Simulation summary

Measurements on unstrained LaF3 (P-3c1) find an optical gap of 10.1 eV (295 K, synchrotron VUV absorption edge). We ran PBEsol+D3 on LaF3 (lanthanum fluoride) (space group P6_3/mmc) (uniaxial [0001] strain of -2%) and found that its calculated lowest direct bandgap is 6.220 eV. We ran PET-OMat-S+D3(BJ) (machine-learned potential) on Y2GaAlN4 (space group C2/m) and found that its volume is 12 Å3/atom.